Formula & Space group & Functional & V/N [Å3/atom] & experiment \\
\hline
Ni₄CoGeO₈ & F4̄3m, cubic & HSE06 & 9.9 & - \\
Be₂AlPN₄ & I4̄2m, tetragonal & r²SCAN & 8.4 & - \\
Au4Bi2S & Pm & r²SCAN+rVV10 & 22.7 & - \\
Ag₂Co(SO₄)F₃ & P1, triclinic & r²SCAN & 12.8 & - \\
K₂Sn₂Se₃ & P2₁3, cubic & rev-vdW-DF2 & 30.9 & - \\
LaGaAl & P-6m2 & r²SCAN & 24.7 & - \\
YNi₂Au₃ & F4̄3m, cubic & r²SCAN & 16.5 & - \\
Ba2Fe3O6(O2) & I222 & HSE06 & 18.7 & - \\
Mn₃BN & Cmcm, orthorhombic & r²SCAN & 9.8 & - \\
Zr₂Ta₂CuC₃ & P6₃/mmc, hexagonal & r²SCAN & 13.4 & - \\
ZrW₂O₇ & P2₁/c, monoclinic & r²SCAN+rVV10 & 11.3 & - \\
beta-LiUO₂(AsO₄) & - & r²SCAN & 14.5 & - \\
PbAl2O4 & Ama2 & r²SCAN & 14.2 & volume = 14.14 Å³/atom (diffraction) \\
CuB₂O₄ & Pbam, orthorhombic & r²SCAN+U+rVV10 & 10.1 & CuB2O4 (I-42d): volume = 8.82 Å³/atom (diffraction) \\
WNi₂B₂ & C2/m, monoclinic & PBEsol & 9.5 & - \\
CaMg₅Ni₂O₈ & I4/mmm, tetragonal & r²SCAN & 9.7 & - \\
Ti4SiN2 & Cmcm & r²SCAN & 12.1 & - \\
Ca2SiO4 & Pbam & r²SCAN & 11.0 & Ca2SiO4 (P21/c): volume = 12.36 Å³/atom (diffraction) \\
Sr₃BiO₅ & Pm, monoclinic & r²SCAN & 17.2 & - \\
SrW₅Ge₃ & P1̄, triclinic & r²SCAN & 19.4 & - \\
MnNbO4 & I41md & r²SCAN+U & 11.2 & - \\
NaVO2 & R-3m & r²SCAN+U & 10.4 & - \\
CoNi₂B & Pnma, orthorhombic & r²SCAN & 9.2 & - \\
Ho₂Rh₃Ge₅ & Ibam, orthorhombic & r²SCAN & 17.6 & - \\
Y2Mg3As2P2 & Pm & r²SCAN+rVV10 & 23.2 & - \\
AlSnTaO₆ & P321, trigonal & r²SCAN+rVV10 & 10.6 & - \\
SnMo3SiN5 & P-3 & r²SCAN+rVV10 & 13.0 & - \\
Mo₃PN₄ & Pnma, orthorhombic & r²SCAN+rVV10 & 10.6 & - \\
InGaO & P2₁/c, monoclinic & r²SCAN & 19.4 & - \\
Co₂Ni₆Cu₂H₅ & R3̄m, rhombohedral & r²SCAN & 7.9 & - \\
Sr₃AlWN₅ & P2₁/c, monoclinic & r²SCAN & 16.1 & - \\
CsCe(BO₃)F₂ & P1̄, triclinic & r²SCAN+rVV10 & 17.9 & - \\